PBEsol predicts that β-lithium aluminide (at 5 GPa) has a phonon-limited resistivity at 300 K of 31.8 μΩ cm. In experiments on LiAl (Fd-3m) at ambient pressure, the resistivity is 27 μΩ cm (295 K).
PW91 gives CaCuSe2 [P4/mmm] a mean Fermi velocity of 7.003 10⁵ m/s.
r2SCAN+D3(BJ)-ATM+SOC predicts that yttrium magnesium germanide (YMgGe) [P6$_{3}$/mmc] has an energy of formation of -0.62 eV/atom.
LAK gives magnesium bismuth antimonide (Mg$_{6}$BiSb$_{3}$) [Cm] (remark: doubtful: it includes the strain energy of another functional's geometry) an energy of mixing from Mg3Sb2 and Mg3Bi2 in the P-3m1 structure of 3.168 meV/atom.
HSE06@PBE gives sodium calcium arsenide (NaCaAs) [P4/nmm] a computed band gap of 1.68 eV.
r2SCAN predicts that α-magnesium antimonide (-2% uniaxial strain along [11-20]) has a mean transverse strain of 0.700 %.
PBEsol gives aluminum (Al) a highest zone-centre vibration of the computed cell of 324.1 cm⁻¹.
rSCAN gives SiGe [P-6m2] a volume of 21.4 Å³/atom.
optB88-vdW gives cubic zirconium trialuminide a density of states within about 0.2 eV of the Fermi level of 0.439 states/eV per atom and a mean Fermi velocity of 7.544 10⁵ m/s.
MACE-MPA-0 (machine-learned potential) predicts that OsO2 [P42/mnm] (remark: without LO-TO splitting) has a top optical phonon of 610 cm-1. As measured, OsO2 (P42/mnm) has a highest zone-centre phonon of 725 cm⁻¹ (single crystal, 295 K, Raman).
LDA (VWN) gives BaAgSF [P4/nmm] a mean electron mass of 0.34 m_e.
PBEsol predicts that ZrSiC$_{2}$ [R3m] has a lowest optical phonon at the zone centre (negative if imaginary) of 128.7 cm⁻¹.
PBEsol predicts that tetragonal lithium indium oxide has a hole mass (harmonic mean over directions) of 1.024 m_e.
PBEsol gives nickel monoaluminide (NiAl) [R$\bar{3}$m] a volume of 12.2 Å³/atom. Experimentally, NiAl (Pm-3m) has a volume of 11.96 Å³/atom (diffraction).
PBE gives NbTa$_{2}$ intermetallic [P$\bar{3}$m1] a density of states within about 0.2 eV of the Fermi level of 1.275 states/eV per atom and a mean Fermi velocity of 3.942 10⁵ m/s.
PBEsol gives α-Pd$_{3}$Nb (remark: without LO-TO splitting) a top optical phonon of 211 cm-1.
optB88-vdW predicts that indium aluminum nitride (InAl$_{2}$N$_{3}$) [I$\bar{4}$m2] (-4.5% biaxial strain in the (001) plane) (remark: doubtful) has a hole mass (harmonic mean over directions) of 1.148 m_e.
PBEsol predicts that zinc oxide (ZnO) (-1.5% biaxial strain in the (0001) plane) has an elastic constant C33 of 246.9 GPa, an elastic constant C44 of 32.42 GPa, an energy relative to the unstrained cell of 4.299 meV/atom, a mean in-plane stress, positive in tension of -3.213 GPa, a Poisson's ratio (Hill average) of 0.387 and a longitudinal speed of sound in a polycrystal of 5.962 km/s. In experiments on unstrained ZnO (P63mc), the C33 is 211 GPa, the C44 is 42.47 GPa, the Poisson's ratio is 0.351 (ceramic, 298 K, 0.5% porosity) and the longitudinal speed of sound is 6350 m/s.
PBE predicts that tantalum nitride (TaN) [P6$_{3}$mc] has a density of states within about 0.2 eV of the Fermi level of 0.216 states/eV per atom, a mean Fermi velocity of 3.083 10⁵ m/s and an energy relative to the WC type structure of 392.6 meV/atom.
HSE06 gives hexagonal-diamond germanium [P6$_{3}$/mmc] (at 1.5 GPa) a computed band gap of 0.33 eV.
r2SCAN predicts that AlB2-type NbB2 [P6/mmm] (+2% biaxial strain in the (11-20) plane, other dimensions held) has a lowest optical phonon at the zone centre (negative if imaginary) of 378.4 cm⁻¹, an electron-phonon coupling constant λ of 0.944 and an electrons' mean free path at 300 K of 5.232 nm. Experimentally, unstrained NbB2 (P6/mmm) has an electron–phonon coupling constant of 0.36 (polycrystal, by McMillan's formula, McMillan formula from calorimetric Tc and Debye temperature).
PBE predicts that cubic BAs [F-43m] (+2.4% biaxial strain in the (111) plane) has a volume of 14.6 Å³/atom. As measured, unstrained BAs (F-43m) has a volume of 13.63 Å³/atom (diffraction).
r2SCAN gives hcp magnesium [P6$_{3}$/mmc] a volume of 22.6 Å³/atom. When it is measured, the volume is 23.79 Å³/atom (diffraction).
r2SCAN+D3(BJ) gives potassium phosphide (K$_{3}$P) [Fm$\bar{3}$m] a mean electron mass of 0.20 m_e.